Computed values

| formula | space group | method | volume [Å³ per atom] | experiment |
|---|---|---|---|---|
| Cu2CdGeS4 | I-42m | GGA-PBEsol | 19 | Cu2CdGeS4 (Pmn21): volume 19.85 Å³/atom (diffraction) |